AlPO$_4$ cancrinite framework at a temperature of 350 K and a pressure of 2.5 bar, 10% SF6 in N2 by VASP (PBE-D3) -> selectivity 209
KBa3SbO6 (space group R-3c) by r2SCAN -> formation energy per atom -2.47 eV atom⁻¹
O$_5$P$_2$Pr$_4$Zn$_2$ (space group #186) by r2SCAN -> average volume per atom 17.4 Å³/atom
diamond (C) crystal grown at a temperature of 1100 °C with 10^19 boron atoms per cubic centimeter by VASP (PBEsol) -> base-10 logarithm of the hole concentration per cm³ 17.73, supersaturation expressed as a chemical potential difference -0.200 eV
Al$_4$Hf$_3$S$_{12}$(001) surface (space group #12) by r2SCAN+rVV10 -> surface energy per unit area 0.13 J m⁻²
SiC (4H polytype, thickness 10 µm, dopant density 1E+16 cm-3) by Quantum ESPRESSO (PBE) -> reverse breakdown voltage 1040 V, hole impact ionization threshold energy 3.22 eV
Zr3Al (space group Pm-3m), (111) surface by r2SCAN+rVV10 -> work function φ 4.21 eV
MgMoO$_3$(310) surface (space group #12) by r2SCAN -> ionization energy 4.20 eV
B$_2$LaRh$_3$(20$\bar{2}$1) surface (space group #191) by r2SCAN+rVV10 -> surface energy per unit area 1.91 J m⁻²
BaO$_3$Se (space group #11) by r2SCAN -> formation energy per atom -2.07 eV atom⁻¹; vs experiment: formation enthalpy -1040.6 kJ/mol (single crystal, 298 K)
Ba$_2$GaTe$_5$Y (space group #36) by HSE06 -> calculated minimum direct band gap 1.09 eV; vs experiment: band gap 1.08 eV (powder, diffuse reflectance)
LaRuSi (space group #129) by r2SCAN+rVV10 -> formation energy per atom -0.84 eV atom⁻¹